{"formula": "strontium fluorotitanate", "sg": "R-3m", "xc": "SOGGA", "static εr": 18.9}
{"formula": "radium telluride", "sg": "Fm-3m", "xc": "optB88-vdW", "atomic volume [Å³/atom]": 47.1}
{"formula": "MoCo2", "sg": "Immm", "case": "+1% biaxial strain in the (001) plane", "xc": "r2SCAN", "net spin moment [μB/atom]": 0.82}
{"formula": "Hf1 Mg1 O4 Zn1", "sg": "Cm", "xc": "PBEsol", "formation energy from the elements [eV atom⁻¹]": -2.65}
{"formula": "Al1 Ga2 In1 P4", "sg": "P-4m2", "xc": "GFN1-xTB (tight binding)", "atomic volume [Å³/atom]": 22.9}
{"formula": "Nb1 O8 Si2 Y1", "sg": "I-4", "xc": "SCAN+rVV10", "remark": "doubtful", "average electron effective mass [m0]": 5.51}
{"formula": "Br4 In1 K1 Rb2", "sg": "P2/m", "case": "-1% uniaxial strain along [001]", "xc": "WC", "atomic volume [Å³/atom]": 37.7}
{"formula": "lanthanum indium oxide", "sg": "P63/mmc", "case": "at 8 GPa", "xc": "SevenNet-0 (machine-learned potential)", "atomic volume [Å³/atom]": 15.2, "measured": "LaInO3 (Pnma) at ambient pressure: volume = 13.97 Å³/atom (295 K, diffraction)"}
{"formula": "antiperovskite Sc3InN", "case": "-3% uniaxial strain along [111]", "xc": "mBEEF", "near-Fermi-level density of states (DOS, window half-width ≈ 0.2 eV) [states/eV per atom]": 0.481, "ΔE vs. the undeformed cell [meV/atom]": 11.29, "uniaxial stress (tension positive) [GPa]": -6.375}
{"formula": "Al3 In1 Sb4", "sg": "P3m1", "xc": "PBE0", "softest optical mode frequency at q = 0 (negative if unstable) [cm-1]": 35.94}
{"formula": "Hf2 N3 W1", "sg": "Immm", "case": "on the lattice of Hf2CrN3", "xc": "r²SCAN-L", "near-Fermi-level density of states (DOS, window half-width ≈ 0.2 eV) [states/eV per atom]": 0.322}
{"formula": "Cs1 K1 Na1 P1", "sg": "P-3m1", "xc": "PBEsol", "remark": "doubtful: it relaxed to a cell whose proportions differ from the given one's by over 8%", "calculated VBM–CBM gap [eV]": 0.47}
{"formula": "Cd2 Mg1 S4 Zn1", "sg": "P3m1", "xc": "PET-MAD-S 1.6 (machine-learned potential)", "remark": "without LO-TO splitting", "highest-frequency Γ mode without LO–TO splitting [cm-1]": 372}
{"formula": "C1 Hf3 N3 W1", "sg": "Amm2", "xc": "r2SCAN", "atomic volume [Å³/atom]": 11.4}
{"formula": "As2 Ba1 Li4", "sg": "R-3m", "xc": "HSE06", "calculated Eg (direct) [eV]": 1.900}
{"formula": "Hf1 S8 Ti2 Zr1", "sg": "P3m1", "case": "-2% uniaxial strain along [11-20]", "xc": "HSE06+D3(BJ)", "calculated VBM–CBM gap [eV]": 0.94}
{"formula": "Cd2 Hg1 Se1 Te2", "sg": "Cm", "xc": "r2SCAN", "hole effective mass mh* harmonically averaged over directions [m0]": 0.126}
{"formula": "Au2 La1 Zn3", "sg": "P6/mmm", "case": "on the lattice of LaRh2Zn3", "xc": "PBEsol+SOC", "calculated VBM–CBM gap [eV]": 0.00}
{"formula": "gallium antimonate", "sg": "P2/c", "xc": "MACE-MPA-0 (machine-learned potential)", "bulk modulus B [GPa]": 181}
{"formula": "Ir2 Ru1", "sg": "P-3m1", "xc": "PET-OMat-S (machine-learned potential)", "atomic volume [Å³/atom]": 14.3}
{"formula": "Ga1 Ge1 Rh2", "sg": "Fm-3m", "xc": "r2SCAN", "formation energy from the elements [eV atom⁻¹]": -0.47}
{"formula": "Br1 Cl3 I2 Rb2 Sn1", "sg": "Fmm2", "xc": "HSE06", "max. Γ phonon freq. (computed cell) [cm-1]": 290.5}
{"formula": "Cl4 K2 Ni1", "sg": "P4/mmm", "xc": "TPSS", "calculated Eg (direct) [eV]": 0.574}
{"formula": "In1 Mg1 Pt2", "sg": "P4/mmm", "xc": "PET-MAD-S 1.6 (machine-learned potential)", "elastic stiffness coefficient c44 [GPa]": 67.64, "Poisson's ratio (Voigt–Reuss–Hill average)": 0.328, "longitudinal sound speed in the polycrystalline material [km s⁻¹]": 3.969, "aggregate shear-wave velocity VS [km s⁻¹]": 2.008, "Debye temperature ΘD from the average sound velocity [K]": 263.1}